B2 FeCo (110) surface (space group Pm3̄m), film thickness 5.9 Å | DFT-PBE | density of states within about 0.2 eV of the Fermi level 0.754 states/eV per atom | largest spin moment on one atom 2.813 μB
HfTiO4 (space group Pmmm) | DFT-PBE | volume 12 Å³/atom
SrCaSn2O6 (space group Fm-3m) | DFT-PBE (remark: doubtful: the cell and its end members may not have kept one structure) | energy of mixing from SrSnO3 and CaSnO3 in the Pm-3m structure 1.327 meV/atom
Hf₈C₅ (space group R3̄m) | DFT-PBE | density of states within about 0.4 eV of the Fermi level 0.394 states/eV per atom
ordered Sc₀.₅In₀.₅N (110) surface (space group P4/mmm), film thickness 4.6 Å | WC | electron affinity 3.7 eV
full-Heusler GaMnCo₂, neutral Mn on the Ga site (Mn_Ga), 32-atom cell, chemical potentials of the pure elements | PET-OMat-S (machine-learned potential) | defect formation energy 1.0 eV
ordered W₀.₂₅Mo₀.₇₅S₁.₂₅Se₀.₇₅ (space group Pm), neutral missing S atom (V_S) (site 3 of 5), 24-atom cell, chemical potentials of the pure elements | r²SCAN+rVV10 (remark: doubtful: it includes the strain energy of another functional's geometry) | defect formation energy 3.3 eV
In₆As₃SbP₂ (space group P31m) | DFT-PBEsol | volume 28 Å³/atom
SnZnO₃ (001) surface (space group C2/m), film thickness 7.5 Å | DFT-PBE | electron affinity 5.7 eV
PbSi7 (space group R3m), (11-20) surface, 9.9 Å film | DFT-PBEsol | mean distance to the nearest neighbour 2.372 Å | distance between the film's outermost nuclei 9.453 Å | shortest distance between two atoms 2.286 Å
BN (space group P6̄m2), free-standing 2D crystal, number of layers: 2 | rev-vdW-DF2 | cleavage energy 0.4 J/m2
ordered Mg₀.₄Hg₀.₂Zn₀.₄Te (space group Cm), neutral Mg self-interstitial (Mgᵢ), 30 atoms per supercell | DFT-PBE | calculated widest gap near the Fermi level 0.426 eV | calculated gap between filled and empty levels 0.426 eV
low-temperature Al₁₁Mn₄, Fe-for-Al substitution (Fe_Al) (site 3 of 6), 1 of 22 replaced | RPBE | net spin moment of the cell 7.004 μB | largest spin moment on one atom 2.226 μB
VPBr (space group P6₃mc), free-standing 2D crystal, number of layers: 2 | PBE+D3(BJ) (remark: doubtful) | work function 5.2 eV
Ga₃NAs₂ (112̄0) surface (space group P3m1), film thickness 3.7 Å | DFT (LDA) | surface energy 0.3 J/m2
VZrP (001) surface (space group Pnma), film thickness 11.7 Å | DFT-PBEsol | density of states within about 0.2 eV of the Fermi level 0.745 states/eV per atom
MgZnW2O8 (space group P2) | DFT-PBE | calculated band gap 3.1 eV
rutile TiO₂ (100) surface, film thickness 9.3 Å | WC | ionization energy 7.7 eV; vs experiment: TiO2 (P42/mnm): ionisation energy = 8.2 eV ((110) face)
ordered AlP₀.₅As₀.₅ (space group P4̄m2), neutral missing As atom (V_As), 64 atoms per supercell | DFT-PBEsol (remark: doubtful: the moment doesn't fit the electron count, so bands are partly filled on this k-mesh) | net spin moment of the cell 0.750 μB | largest spin moment on one atom 0.032 μB
NiSb3 (space group Im-3) | WC | density of states within about 0.4 eV of the Fermi level 0.517 states/eV per atom
ordered Hg₀.₆Zn₀.₄Se₀.₂Te₀.₈ (space group R3m) | DFT-PBEsol | energy of formation -0.2 eV/atom
VNbTaN₃ (space group P3m1) | PET-OMAD-S (machine-learned potential) | shear modulus (Hill average) 206.7 GPa | Young's modulus (Hill average) 507.2 GPa | elastic constant C11 558.4 GPa | elastic constant C12 169.0 GPa | elastic constant C13 153.1 GPa | elastic constant C33 733.8 GPa
SnGeTiSiO₈ (space group Imm2) | DFT-PBEsol | lattice constant a 6.357 Å | lattice constant b 6.418 Å | lattice constant c 5.838 Å
zinc-blende GaSb (space group F-43m), (110) surface, 10.8 Å film | rev-vdW-DF2 | ionization energy 4.6 eV; vs experiment: ionisation energy = 4.91 eV ((110) face)